Computed values

## Si₂GeO₆ (#21), (001) in-plane biaxial strain of -0.8%
PET-OMat-S (machine-learned potential) results
V/N: 15 Å³ per atom

## spinel MnRh₂O₄, (001) in-plane biaxial strain of -1.2%
CHGNet 0.3.0 (machine-learned potential) results
V/N: 12 Å³ per atom

## GaAl₂B₃Sb₆ (#156)
PET-MAD-S 1.6 (machine-learned potential) results
V/N: 23 Å³ per atom

## BaSrTi₂O₆ (#99)
GGA-PBEsol results
V/N: 12 Å³ per atom

## MgZnSSe (#156), (0001) in-plane biaxial strain of -1.5%
GGA-PBE results
V/N: 23 Å³ per atom

## TlInSSe (#123)
PET-OMAD-S (machine-learned potential) results
V/N: 24 Å³ per atom

## GeHgSTe (#123)
RPBE results
V/N: 26 Å³ per atom

## BaTiO₃ (#38)
GGA-PBEsol results
V/N: 13 Å³ per atom
measured: volume 12.87 Å³/atom (diffraction)

## WMoSe₄ (#51), (001) in-plane biaxial strain of +0.5%
PBE+D3(BJ) results
V/N: 20 Å³ per atom

## Mn₃Fe₃GaGe (#99), (001) in-plane biaxial strain of +0.75%
GGA-PBE results
V/N: 12 Å³ per atom

## CuIn₂SnO₆ (#187), (0001) in-plane biaxial strain of -1%
GGA-PBEsol results
V/N: 12 Å³ per atom

## ThGeSe (#139), uniaxial strain ε = -1.2% along [100]
GGA-PBEsol results
V/N: 23 Å³ per atom

## TiW₂NbO₈ (#47), uniaxial strain ε = +3% along [010]
r²SCAN results
V/N: 11 Å³ per atom

## α-CsCl (#221), (111) in-plane biaxial strain of +1.5%
GGA-PBE results
V/N: 38 Å³ per atom
measured: unstrained CsCl (Pm-3m): volume 34.84 Å³/atom (diffraction)

## CdHgSTe (#160)
Stillinger-Weber (force field) results
V/N: 29 Å³ per atom

## TaNbC₂ (#174), uniaxial strain ε = +2.25% along [0001]
GGA-PBE results
V/N: 12 Å³ per atom